First-principles data

Task: estimate the r2SCAN meta-GGA result for Fr₃HCl₂ (P3̄m1).
Answer: mean electronic relative permittivity 2.595, long-wavelength refractive index (mean over directions) 1.611 and birefringence (extraordinary less ordinary index) 0.000

Q: What does WC give for ordered TiPtGe₀.₅Si₀.₅ (R3m)?
A: The volume is 17.1 Å³ per atom.

Q: What does r2SCAN+SOC give for Ta₃Te₄ (P6₃/m)?
A: The volume is 26.1 Å³ per atom.

Q: What does r2SCAN+rVV10 give for MoV₂S₄Se₂ (P3̄m1)?
A: The net moment is 0.23 μB per atom.

Task: estimate the r2SCAN meta-GGA result for Zn6HfO8 (Fm-3m).
Answer: density 7.238 g/cm³, mean distance to the nearest neighbour 2.114 Å, lattice constant a 8.623 Å and mean distance from the Zn site to its 6 nearest neighbours 2.157 Å

Q: What does rVV10 give for hexagonal GaTe (shear strain of +1.8% between the [112̄0] and [11̄00] directions)?
A: The density of states within about 0.2 eV of the Fermi level is 0.026 states/eV per atom, the energy relative to the unstrained cell is 0.739 meV/atom and the shear stress is 0.422 GPa.

Task: estimate the SG4 result for TiW (I4/mmm).
Answer: calculated band gap 0.00 eV

Task: estimate the PBEsol0 result for Ca₄BiTe₂Br (I4/mmm) (under 1.5 GPa pressure).
Answer: calculated smallest direct gap 2.174 eV

In experiments on unstrained ZnSe (F-43m), the electronic permittivity is 6 and the refractive index is 2.4 (infrared).
Task: estimate the r2SCAN meta-GGA result for ZnSe (P3m1) (biaxial ε_∥ = +2%, (0001) plane).
Answer: lowest optical phonon at the zone centre (negative if imaginary) 26.45 cm⁻¹, mean electronic relative permittivity 6.391 and long-wavelength refractive index (mean over directions) 2.528

Q: What does r2SCAN+D4 give for K3SeO4H (P-43m)?
A: The mean electron mass is 1.72 electron masses.

As measured, VPt (P4/mmm) has a volume of 14.08 Å³/atom (diffraction).
Task: estimate the HISS+SOC result for B19 VPt (Pmma).
Answer: volume 13.8 Å³ per atom

Q: What does TPSS give for hcp Ag?
A: The density of states within about 0.2 eV of the Fermi level is 0.281 states/eV per atom and the mean Fermi velocity is 13.55 10⁵ m/s.

Q: What does DFT-LDA give for MoCu₂Al (P2/m) (at the lattice parameters of TiCu₂Al)?
A: The calculated band gap is 0.00 eV.

Q: What does r2SCAN meta-GGA give for ordered Ba₀.₅Sr₀.₅In (P4/mmm)?
A: The energy of formation is -0.54 eV per atom.

Q: What does rVV10 give for TlCuS (P4/nmm) (at the lattice parameters of TlCuSe) (remark: without LO-TO splitting)?
A: The top optical phonon is 223 cm⁻¹.

Task: estimate the HSE06 hybrid DFT result for BAl2N3 (Imm2).
Answer: calculated band gap 4.29 eV